First-principles data

With r2SCAN meta-GGA, we obtain for N2 Ti1 Zr1 (R3m) a resistivity from phonons at 300 K (in the basal plane) of 31.84 μΩ cm, a resistivity from phonons at 300 K (along c) of 39.40 μΩ cm, an electron-phonon coupling constant λ of 0.603 and an electrons' mean free path at 300 K of 4.385 nm.
With DFT (PBEsol), we obtain for hexagonal titanium diboride (1.5 GPa) a resistivity from phonons at 300 K (in the basal plane) of 5.881 μΩ cm, a resistivity from phonons at 300 K (along c) of 7.399 μΩ cm, an electron-phonon coupling constant λ of 0.114 and an electrons' mean free path at 300 K of 41.93 nm. Experimentally, TiB2 (P6/mmm) at ambient pressure has a resistivity of 7 μΩ cm and a resistivity of 6.5 μΩ cm (single crystal, along c, 293 K).
Calculations on C3 Hf1 Zr2 (P-3m1) with DFT (PBEsol) yield a resistivity from phonons at 300 K (in the basal plane) of 15.91 μΩ cm, a resistivity from phonons at 300 K (along c) of 15.46 μΩ cm, an electron-phonon coupling constant λ of 0.175 and an electrons' mean free path at 300 K of 22.28 nm.
Calculations on Pt3Ir (P-6m2) (on the lattice of Ru3Ir) with DFT (PBEsol) yield a resistivity from phonons at 300 K (in the basal plane) of 13.68 μΩ cm, a resistivity from phonons at 300 K (along c) of 13.86 μΩ cm, an electron-phonon coupling constant λ of 0.592 and an electrons' mean free path at 300 K of 4.101 nm.
Calculations on La1 Ru2 Si2 (I4/mmm) with DFT (PBEsol) yield a resistivity from phonons at 300 K (in the basal plane) of 24.53 μΩ cm, a resistivity from phonons at 300 K (along c) of 8.819 μΩ cm, an electron-phonon coupling constant λ of 0.246 and an electrons' mean free path at 300 K of 10.46 nm.
With DFT (PBEsol), we obtain for B11 ZrAg a resistivity from phonons at 300 K (in the basal plane) of 14.10 μΩ cm and an electrons' mean free path at 300 K of 9.208 nm.
Calculations on IrPtNiAl3 (P4mm) with r2SCAN meta-GGA yield a resistivity from phonons at 300 K (in the basal plane) of 12.84 μΩ cm, a resistivity from phonons at 300 K (along c) of 13.29 μΩ cm, an electron-phonon coupling constant λ of 0.427 and an electrons' mean free path at 300 K of 17.32 nm.
With DFT (PBEsol), we obtain for hcp strontium (P6_3/mmc) (remark: doubtful) a resistivity from phonons at 300 K (in the basal plane) of 27.61 μΩ cm, a resistivity from phonons at 300 K (along c) of 27.69 μΩ cm, an electron-phonon coupling constant λ of 0.220 and an electrons' mean free path at 300 K of 17.30 nm. When Sr (Fm-3m) is measured, the resistivity is 13.4 μΩ cm (298 K). When Sr (fcc, Fm-3m) is measured, the resistivity is 13.4 μΩ cm (293 K).
With r2SCAN meta-GGA, we obtain for delta-titanium hydride (Fm-3m) ((001)-plane biaxial strain: -4.5%) a resistivity from phonons at 300 K (in the basal plane) of 11.79 μΩ cm, a resistivity from phonons at 300 K (along c) of 16.57 μΩ cm, an electron-phonon coupling constant λ of 0.145 and an electrons' mean free path at 300 K of 14.77 nm. As measured, unstrained TiH2 (Fm-3m) has a resistivity of 71 μΩ cm (polycrystal, 298 K, AC impedance at 10 Hz).
Calculations on NiAl (nickel monoaluminide) (P-6m2) with r2SCAN meta-GGA yield a resistivity from phonons at 300 K (in the basal plane) of 7.066 μΩ cm, a resistivity from phonons at 300 K (along c) of 2.667 μΩ cm, an electron-phonon coupling constant λ of 0.163 and an electrons' mean free path at 300 K of 23.05 nm. When NiAl (Pm-3m) is measured, the resistivity is 9.8 μΩ cm (295 K). When NiAl (Pm-3m) is measured, the resistivity is 9.3 μΩ cm (300 K).
Calculations on shandite-type Ni3Sn2S2 (+1.5% (0001) biaxial strain, out-of-plane dimension fixed) with DFT (PBEsol) yield a resistivity from phonons at 300 K (in the basal plane) of 42.81 μΩ cm, a resistivity from phonons at 300 K (along c) of 94.47 μΩ cm, an electron-phonon coupling constant λ of 0.430 and an electrons' mean free path at 300 K of 5.602 nm. Measurements on unstrained Ni3Sn2S2 (R-3m) find a resistivity of 40 μΩ cm (polycrystal, 98% dense, 300 K, Linseis LSR3-800).
With r2SCAN meta-GGA, we obtain for IrO2 (P42/mnm) a resistivity from phonons at 300 K (in the basal plane) of 7.435 μΩ cm, a resistivity from phonons at 300 K (along c) of 12.46 μΩ cm, an electron-phonon coupling constant λ of 0.168 and an electrons' mean free path at 300 K of 15.40 nm. When it is measured, the resistivity is 28 μΩ cm (rutile, single crystal, in the basal plane, 300 K, resistivity) and the resistivity is 49 μΩ cm (rutile, single crystal, along c, 300 K, resistivity).
With r2SCAN meta-GGA, we obtain for bcc tungsten ((001)-plane biaxial strain: -3%) a resistivity from phonons at 300 K (in the basal plane) of 4.778 μΩ cm, a resistivity from phonons at 300 K (along c) of 5.224 μΩ cm, an electron-phonon coupling constant λ of 0.298 and an electrons' mean free path at 300 K of 17.94 nm. As measured, unstrained W (Im-3m) has a resistivity of 5.28 μΩ cm (polycrystal, 293 K, handbook value). As measured, unstrained W (bcc, Im-3m) has a resistivity of 5.3 μΩ cm (296 K) and an electron–phonon coupling constant of 0.25.
Calculations on Al3 Cu1 Ni1 (P3m1) (at the lattice parameters of PtNiAl3) with DFT (PBEsol) yield a resistivity from phonons at 300 K (in the basal plane) of 5.125 μΩ cm, a resistivity from phonons at 300 K (along c) of 7.250 μΩ cm, an electron-phonon coupling constant λ of 0.162 and an electrons' mean free path at 300 K of 27.05 nm.
Calculations on WMo2 (I4/mmm) with DFT (PBEsol) yield a resistivity from phonons at 300 K (in the basal plane) of 5.683 μΩ cm, a resistivity from phonons at 300 K (along c) of 5.808 μΩ cm, an electron-phonon coupling constant λ of 0.377 and an electrons' mean free path at 300 K of 13.32 nm.
Calculations on H-phase Ti2CS (10 GPa) with DFT (PBEsol) yield a resistivity from phonons at 300 K (in the basal plane) of 11.87 μΩ cm, a resistivity from phonons at 300 K (along c) of 13.54 μΩ cm, an electron-phonon coupling constant λ of 0.113 and an electrons' mean free path at 300 K of 23.61 nm. When Ti2CS (MAX phase, P63/mmc) at ambient pressure is measured, the resistivity is 52 μΩ cm (300 K, residual resistivity ratio 2.3).